Calculated properties

crystal & space group & case & functional & remark & result & measured \\
\hline
Ge$_{3}$SiO$_{8}$ & C2/m, no. 12 & -2.4% uniaxial deformation along [100], cell otherwise fixed & GW (G0W0@PBE) & - & theoretical smallest direct gap 4.961 eV & - \\
AlSc$_{3}$N$_{4}$ & P4/mmm, no. 123 & - & SevenNet-0 (machine-learned potential) & - & shear modulus (Hill average) 123.4 GPa; Young's modulus (Hill average) 311.4 GPa; elastic constant C11 399.0 GPa; elastic constant C12 131.9 GPa; elastic constant C13 136.2 GPa; elastic constant C33 353.3 GPa & - \\
AlGaAs$_{2}$ & P$\bar{4}$m2, no. 115 & cell parameters taken from GaAlP$_{2}$ & HSE03 & - & theoretical band gap 1.66 eV & - \\
IrZrSi & Pnma, no. 62 & cell parameters taken from TaIrSi & DFT-PBEsol & - & density of states within about 0.4 eV of the Fermi level 0.514 states/eV per atom & - \\
Y2AlP3 & P-6m2 & - & DFT-r2SCAN & - & density of states within about 0.2 eV of the Fermi level 0.164 states/eV per atom & - \\
Li$_{7}$NaO$_{4}$ & P$\bar{4}$3m, no. 215 & - & r2SCAN+D3(BJ) & - & theoretical band gap 5.06 eV & - \\
niobium nitride & Fm$\bar{3}$m, no. 225 & - & DFT-r2SCAN & - & density 8.275 g/cm³; mean distance to the nearest neighbour 2.205 Å; lattice constant a 4.411 Å; mean distance from the Nb site to its 6 nearest neighbours 2.205 Å & density = 8.47 g/cm³ (cubic, 298 K), a = 4.391 Å (experiment quoted from Brauer) \\
PtNi$_{2}$Fe & Pmmm, no. 47 & - & r2SCAN+rVV10 & - & density of states within about 0.2 eV of the Fermi level 0.718 states/eV per atom; mean Fermi velocity 3.531 10⁵ m/s; spin polarisation near the Fermi level -58.49 %; largest spin moment on one atom 3.163 μB & - \\
MoSSe & P6$_{3}$mc, no. 186 & - & GFN1-xTB (tight binding) & doubtful: it relaxed to a cell whose proportions differ from the given one's by over 8% & mean electron mass 0.87 electron masses & - \\
CuIr & Cmmm, no. 65 & cell parameters taken from CoCu & r2SCAN+rVV10 & - & density of states within about 0.2 eV of the Fermi level 0.812 states/eV per atom; mean Fermi velocity 4.508 10⁵ m/s & - \\
hcp Mg & P63/mmc & - & PBE+D2 & - & density of states within about 0.2 eV of the Fermi level 0.402 states/eV per atom & - \\
PtMnTe$_{2}$ & Imm2, no. 44 & - & DFT-PBEsol & - & net moment 0.87 μB per atom & - \\
rhombohedral cesium germanium bromide & - & - & DFT-PBE & - & lattice constant a 8.045 Å; lattice constant c 10.39 Å; density 3.810 g/cm³; mean distance to the nearest neighbour 2.858 Å; shortest distance from Ge to its first shell of neighbours 2.565 Å; longest distance from Ge to its first shell of neighbours 2.565 Å & a = 7.899, c = 9.998 Å (powder X-ray diffraction) \\
CdGe$_{2}$SiS$_{5}$ & Cm, no. 8 & - & HSE06@PBE & - & theoretical smallest direct gap 1.484 eV & - \\
GaInB$_{2}$N$_{4}$ & I$\bar{4}$, no. 82 & at 10 gigapascals & GLLB-SC & - & theoretical smallest direct gap 4.548 eV & - \\
Zn$_{4}$PtMn$_{3}$ & Cmmm, no. 65 & - & SevenNet-l3i5 (machine-learned potential) & - & volume 13.9 Å³ per atom & - \\
Co7Ge2Si2 & P3m1 & +2% biaxial strain in the (10-10) plane, other dimensions held & DFT (LDA) & - & density of states within about 0.4 eV of the Fermi level 1.116 states/eV per atom; spin polarisation near the Fermi level -14.62 %; largest spin moment on one atom 0.594 μB; mean in-plane stress, positive in tension 8.689 GPa & - \\
tellurium & Pm$\bar{3}$m, no. 221 & +1.5% (110) biaxial strain & MACE-MPA-0 (machine-learned potential) & - & volume 33.0 Å³ per atom & unstrained Te (P3221): volume = 33.77 Å³/atom (diffraction) \\
Al$_{3}$Mg & Cmmm, no. 65 & -1.5% (001) biaxial strain & PBE+D4 & doubtful & energy relative to the unstrained cell 3.147 meV/atom & - \\
rock-salt indium nitride & Fm$\bar{3}$m, no. 225 & ε_[001] = +0.75%, uniaxial & DFT-PBEsol & - & lowest optical phonon at the zone centre (negative if imaginary) 247.1 cm⁻¹ & - \\
InSc$_{4}$Y$_{3}$N$_{8}$ & Pm, no. 6 & at 6 gigapascals & DFT-PBE & - & lattice constant a 5.715 Å; lattice constant b 3.290 Å; lattice constant c 10.84 Å; density 5.569 g/cm³; mean distance to the nearest neighbour 2.270 Å; shortest distance from Sc to its first shell of neighbours 2.206 Å & - \\
NbGeO$_{4}$ & I$\bar{4}$m2, no. 119 & - & DFT (LDA) & - & theoretical band gap 0.00 eV & - \\
zinc-blende HgSe & F-43m & - & DFT-PBEsol & without LO-TO splitting & top optical phonon 128 cm⁻¹ & highest zone-centre phonon = 133 cm⁻¹ (90 K, Raman scattering) \\
Na2CoSi2O6 & Fdd2 & - & PBE+U & - & net moment 0.27 μB per atom & - \\